DFT results

[HSE06] La3CO2I3 (P-1): calculated band gap = 1.1 eV
[r2SCAN+U] Cs₂CaCoO₄ (I4̄): calculated band gap = 2.0 eV
[DD-r2SCANH with spin-orbit coupling] tetragonal zirconia: calculated band gap = 6.4 eV; vs measured: band gap = 5.8 eV (tetragonal)
[DD-r2SCANH with spin-orbit coupling] CsLi2Cl3 (P-4m2): calculated band gap = 9.0 eV
[r2SCANh] LiTlS₂ (Pna2₁): calculated band gap = 2.2 eV
[r2SCAN+rVV10] KCd2AlS4 (I-42m): calculated band gap = 1.8 eV
[HSE06] Na₅MgSnSb (P6̄m2): calculated band gap = 0.6 eV
[r2SCAN] monoclinic double perovskite Sr₂SmNbO₆ (remark: 4f levels left out): calculated band gap = 3.8 eV
[HSE06] YZrI₆ (P2/m): calculated band gap = 0.9 eV
[HSE06] CaAl2Si2-type BaCd₂As₂: calculated band gap = 1.0 eV; vs measured: band gap = 0.73 eV (powder, photoluminescence)
[r2SCAN+D4] NbO2 (Immm): calculated band gap = 1.3 eV; vs measured: NbO2 (I41/a): band gap = 0.88 eV
[HSE06] Cr₃TeI₃Br₄ (P3m1): calculated band gap = 1.8 eV
[HSE06] Pb₂ZnTeO₆ (R3̄): calculated band gap = 3.0 eV
[HSE06] Mg₃HgSe₄ (P4̄3m): calculated band gap = 2.3 eV
[HSE06] Tl₂Pt₃S₄ (Fmmm): calculated band gap = 1.2 eV
[r2SCAN+rVV10] Ba2NH (R-3m): calculated band gap = 1.3 eV
[HSE06] Tl₂SnS₃ (C2/m): calculated band gap = 1.6 eV; vs measured: band gap = 1.44 eV (indirect)
[HSE06] SrZrTeSe₂ (Pnma): calculated band gap = 0.5 eV
[HSE06] LiCoS₂ (P3̄m1): calculated band gap = 1.8 eV
[r2SCAN+rVV10] RbLuMnSe3 (Cmcm): calculated band gap = 2.1 eV
[DD-r2SCANH with spin-orbit coupling] Rb₂PtI₂Cl₄ (I4/mmm): calculated band gap = 1.9 eV
[DD-r2SCANH with spin-orbit coupling] strontium metaphosphate (Pc): calculated band gap = 9.6 eV; vs measured: SrP2O6 (amorphous): optical gap = 6.8 eV (metaphosphate glass, thin sample, edge at 180 nm, VUV transmission edge)
[r2SCAN] SrMg₄PbSb₂ (R3̄m), ISPIN = 1: calculated band gap = 0.6 eV
[G0W0 with spin-orbit coupling] KLiTe (P4/nmm): calculated band gap = 4.0 eV
[r2SCAN] Li₂Rh₄Sn₃ (R3̄m): calculated band gap = 0.0 eV
[r2SCAN+rVV10] VMoNF₅ (P4cc): calculated band gap = 0.5 eV
[HSE06] CaMn2F6 (C2/m): calculated band gap = 5.8 eV
[r2SCAN] NaFeS₂ (Cmce): calculated band gap = 1.3 eV
[PBE] orthorhombic GeS (Pnma): calculated band gap = 1.2 eV; vs measured: band gap = 1.56 eV (orthorhombic layered alpha-GeS, 300 K, optical absorption)
[HSE06] Ag₂HgS₂ (C2/m): calculated band gap = 1.8 eV
[HSE06] lithium carbonate (C222₁): calculated band gap = 7.5 eV; vs measured: Li2CO3 (C2/c): optical gap = 7.5 eV (roughly, between 7.1 and 7.6 eV by the onset's assumed shape, at 295 K, by reflection electron energy loss spectroscopy)
[r2SCAN] SrZnBiH (P3m1): calculated band gap = 0.8 eV